Computed values

Compound  Symmetry  Theory  Cu spin moment [Bohr magnetons]  measured
triclinic cupric tungstate  -  HSE06+D3  0.77  ordered moment 0.67 μB (for Cu)
CuBa2TeO6  No. 12  r2SCAN+rVV10  0.65  -